Within SevenNet-l3i5 (machine-learned potential), wurtzite CdO in P63mc is found to have a volume of 17.1 A^3/atom. Experimentally, CdO (Fm-3m) has a volume of 12.95 Å³/atom (diffraction).

The (1 0 0) surface of Ti-Pd-Ag compound Ti$_2$Pd$_2$Ag in #127 (11.1 Å thin film) was studied in HISS, where its work function equals 3.97 eV.

Within SevenNet-l3i5 (machine-learned potential), the (1 0 0) surface of Ta-Cr compound Ta$_5$Cr in #65 (9.2 Å thin film) is found to have a surface energy γ of 1.85 J m-2.

Within HSE06, the (110) surface of ZrAu in P4/nmm (12.4 Å film) is found to have a calculated band gap of 0.00 eV.